DFT results

[DFT-HSE06] Co2HfSi2 in I4/mmm, tetragonal, under biaxial strain of +0.75% in the (100) plane (remark: without LO-TO splitting): highest zone-center phonon = 519 cm-1
[DFT-PBEsol] ILa2Zn2 in P-6m2, hexagonal (remark: without LO-TO splitting): highest zone-center phonon = 209 cm-1
[PET-OMAD-S (machine-learned potential)] Ge2HfTaV2 in P4mm, tetragonal (remark: without LO-TO splitting): highest zone-center phonon = 309 cm-1
[GFN1-xTB (tight binding)] Se3Ti2 in R-3c, rhombohedral, under biaxial strain of +1% in the (0001) plane (remark: without LO-TO splitting): highest zone-center phonon = 258 cm-1
[BEEF-vdW] Be3S3SeZn in R3m, rhombohedral (remark: without LO-TO splitting): highest zone-center phonon = 605 cm-1
[DFT-r2SCAN] Ba4Se3Te in I4/mmm, tetragonal, ε_[110] = +0.5%, uniaxial (remark: without LO-TO splitting): highest zone-center phonon = 130 cm-1
[DFT-PBEsol] CSi4 in C2/m (remark: without LO-TO splitting): highest zone-center phonon = 726 cm-1
[DFT-PBEsol] InGaAsSb in R3m (remark: without LO-TO splitting): highest zone-center phonon = 243 cm-1
[PET-MAD-S 1.6 (machine-learned potential)] HgK2SSe3Si in Cm, monoclinic (remark: without LO-TO splitting): highest zone-center phonon = 491 cm-1
[r2SCAN+D3(BJ)] PS in C2/c, monoclinic, 3 GPa (remark: without LO-TO splitting): highest zone-center phonon = 479 cm-1
[DFT-PBEsol] ZrNiCuAl in F-43m, +1.5% biaxial strain in the (001) plane, other dimensions held (remark: without LO-TO splitting): highest zone-center phonon = 271 cm-1
[r2SCAN+D4] Mg2SiO4 in Fd-3m, +3% biaxial strain in the (110) plane (remark: without LO-TO splitting): highest zone-center phonon = 808 cm-1 [lab value: unstrained Mg2SiO4 (spinel, Fd-3m): highest zone-centre phonon = 837 cm⁻¹ (powder, micro-Raman)]
[DFT-r2SCAN] Al3Mn2Ru in P4/mmm, tetragonal (remark: doubtful; without LO-TO splitting): highest zone-center phonon = 396 cm-1
[MACE-MPA-0 (machine-learned potential)] AsCa2LiO in P4/mmm, tetragonal (remark: without LO-TO splitting): highest zone-center phonon = 445 cm-1
[DFT-PBEsol] Au2BaSb2 in P2_1/m, monoclinic (remark: without LO-TO splitting): highest zone-center phonon = 160 cm-1
[DFT-HSE06] AlGeKO4 in I-4, tetragonal, lattice parameters set to KAlSiO4 values (remark: without LO-TO splitting): highest zone-center phonon = 958 cm-1
[DFT-PBEsol] GaOPS3 in P1, triclinic, uniaxially strained by +2.4% along [001], zero transverse strain (remark: without LO-TO splitting): highest zone-center phonon = 952 cm-1
[HISS] R-Nb2O5, ε_[001] = -1%, uniaxial (remark: without LO-TO splitting): highest zone-center phonon = 857 cm-1 [lab value: unstrained Nb2O5 (N, C2/m): highest zone-centre phonon = 995 cm⁻¹ (298 K)]
[PET-OMat-S (machine-learned potential)] GaIn3Se2Y4 in Pm, monoclinic, ε_[010] = +0.8%, uniaxial (remark: without LO-TO splitting): highest zone-center phonon = 218 cm-1
[DFT-PBEsol] t-LaO4V, ε_[001] = +2%, uniaxial (remark: without LO-TO splitting): highest zone-center phonon = 865 cm-1 [lab value: unstrained LaO4V (P21/c): highest zone-centre phonon = 882 cm⁻¹ (single crystal, polarized Raman)]
[rVV10] MgSe2Sn in P6_3mc, hexagonal, ε_[1-100] = +0.8%, uniaxial (remark: without LO-TO splitting): highest zone-center phonon = 292 cm-1
[DFT (LDA)] ε-InSe, ε_[0001] = +0.8%, uniaxial (remark: without LO-TO splitting): highest zone-center phonon = 231 cm-1 [lab value: unstrained InSe (P-6m2): highest zone-centre phonon = 226 cm⁻¹ (Raman scattering)]
[DFT-HSE06] ilmenite NiO3Ti in R-3, rhombohedral, ε_[1-100] = +1.5%, uniaxial (remark: not the ground state; without LO-TO splitting): highest zone-center phonon = 718 cm-1 [lab value: unstrained NiO3Ti (R-3): highest zone-centre phonon = 705 cm⁻¹ (powder, Raman spectroscopy)]
[PBEsol+D3(BJ)-ATM] Al3AsInPSb2 in Amm2, orthorhombic, lattice parameters set to Al3GaPAsSb2 values (remark: without LO-TO splitting): highest zone-center phonon = 427 cm-1